Within DFT-PBEsol, orthorhombic O₆Pb₂ScTa [Amm2, #38] (remark: without LO-TO splitting) is found to have a top optical phonon of 742 cm⁻¹. In the lab, O6Pb2ScTa (Fm-3m) shows a highest zone-centre phonon of 823 cm⁻¹ (single crystal, Raman scattering).
orthorhombic B₄V₃ [Immm, #71] was studied in DFT-PBEsol (remark: without LO-TO splitting), where its top optical phonon equals 921 cm⁻¹.